Calculated properties

tetragonal zircon BiVO4 (space group I41/amd); r2SCAN+U; atomic volume 14.3 Å³ per atom; vs observed: volume 14.63 Å³/atom (diffraction)
tetragonal ZnSnN2 (zinc tin nitride) (space group #115), (112) surface plane; r²SCAN; specific surface energy 1.69 J m-2
hexagonal Li1 Sn4 (space group #187); r²SCAN; shear modulus μ 16 GPa; Young's modulus 43 GPa
monoclinic Cs2 O4 Sr1 V1 (space group #11), temperature: 300; Boltzmann equation in the hybrid HSE06; average fractional linewidth Γ/ω at T = 300 K from the HSE06 phonon BTE 19.70 %
orthorhombic Ge1 S5 Sc2(010) slab (space group #44); r²SCAN; specific surface energy 0.17 J m-2
tetragonal Cu1 O5 Zn4 (space group #82); r2SCAN+U; computed E_g^dir 1.07 eV
monoclinic ordered Rb0.5K0.5Si3As3 (space group #8); r2SCAN+rVV10; shear modulus μ 20 GPa; Young's modulus 49 GPa
BaSrBiAlO6 (space group F-43m); r²SCAN; atomic volume 13.0 Å³ per atom
chalcopyrite silver aluminium diselenide(211) slab; r²SCAN; specific surface energy 0.54 J m-2
rhombohedral Au6 Ba3 Sb8 Th3 (space group #146), temperature: 300, bands: hse06, carriers: holes, doping: 19; phonons at Γ and the response to a field (r2SCAN+rVV10); ε_s (AMSET input) 31.0; effective polar-optical-phonon (POP) energy 11 meV
G-praseodymium pyrosilicate; r²SCAN; compression modulus 92 GPa
rhombohedral Ba2 O16 Zr7 (space group #148); HSE06; computed E_g^dir 5.67 eV; computed SOC-corrected band gap 5.43 eV